At the DFT (LDA) level, monoclinic InGaAl₂Sb₄ (Cm) (remark: doubtful: it includes the strain energy of another functional's geometry) shows a ΔHf of -0.12 eV/atom.
At the DFT-r2SCAN level, monoclinic ordered GeS₀.₅Te₀.₅ (Pm) shows a calculated band gap of 0.42 eV.
At the DFT-PBE level, Ga2SbAs (P3m1) (+2% biaxial strain in the (0001) plane) shows a strain energy of 7.185 meV/atom and a mean in-plane stress (negative in compression) of 2.170 GPa.
According to DFT (LDA), CSi3 (P3m1) has a density of states within about 0.2 eV of the Fermi energy of 0.221 states/eV per atom and a mean carrier speed at the Fermi energy of 5.576 10⁵ m/s.
According to DFT-PBE, epsilon-Ag₂V₄O₁₁ (C2/m) has a unit cell dimension a of 15.60 angstrom, a lattice parameter b of 3.556 angstrom, a cell parameter along the c axis of 9.574 angstrom, a mass per unit volume of 4.646 g cm⁻³, a mean nearest-neighbor separation of 1.793 angstrom and a lattice parameter β (conventional cell) of 126.7 degrees. Measurements on Ag2V4O11 (C2/m) find a = 15.48, b = 3.582, c = 9.537 Å (on the paper's own axes).
According to HSE06@PBE, monoclinic GeSi₂N₄ (Pm) (+1% (001) biaxial strain) has a calculated smallest direct gap of 4.971 eV.
According to DFT-PBE, trigonal InGa₃As₂Sb₂ (P3m1) (+1.6% (0001) biaxial strain) has a strain energy of 4.640 meV/atom and a mean in-plane stress (negative in compression) of 1.589 GPa.
According to DFT-PBEsol, Sr2TiSnO6 (Fm-3m) (+3% uniaxial strain along [110]) has a directionally averaged hole effective mass (harmonic mean) of 1.127 m₀, a strain energy of 8.131 meV/atom and a stress along the uniaxial loading direction (positive for tension) of 7.071 GPa.
According to optB88-vdW, rhombohedral Mo₂Ru₃ (R3̄m) (-2% (101̄0) biaxial strain) has an atomic volume of 14.5 Å3/atom.
According to DFT-PBEsol, tetragonal MgZn₂O₃ (I4̄m2) (+1.2% (001) biaxial strain) has a unit cell dimension a of 3.277 angstrom, a cell parameter along the c axis of 13.25 angstrom, a mass per unit volume of 4.741 g cm⁻³, a mean nearest-neighbor separation of 1.974 angstrom, a minimum distance from Zn to its nearest neighbors of 1.976 angstrom and a maximum distance from Zn to its first-shell neighbors of 1.979 angstrom.
At the DFT-PBE level, rhombohedral BaHfGeCl (R3m) shows a mass per unit volume of 6.428 g cm⁻³, a mean nearest-neighbor separation of 2.876 angstrom, a unit cell dimension a of 4.161 angstrom, a cell parameter along the c axis of 21.91 angstrom and an avg. NN distance at the Ge site (3 neighbors) of 2.676 angstrom.
According to DFT-PBEsol, rhombohedral Li₈PbO₆ (R3̄) has a ΔHf of -1.77 eV/atom.